Simulation summary

## 2H-WSe2 (P63/mmc)
optB88-vdW results
remark: without LO-TO splitting
highest phonon wavenumber at q = 0 (without LO–TO splitting): 290 cm⁻¹
experiment: highest zone-centre phonon = 310 cm⁻¹ (resonant Raman scattering)

## Ti2Nb3N5 (titanium niobium nitride) (R-3m), at p = 20 GPa
PBEsol results
mean density of states in a window of roughly ±0.2 eV centred on E_F: 0.422 states/eV per atom

## ordered In0.5Al0.5Sb (R3m)
PET-OMAD-S (machine-learned potential) results
formation energy: -0.08 eV per atom

## TaNb4N5 (Amm2), -1.6% biaxial strain in the (001) plane
PET-MAD-S 1.6 (machine-learned potential) results
energy difference ΔE with respect to the unstrained lattice: 11.22 meV/atom
average in-plane stress (tensile positive): -10.46 GPa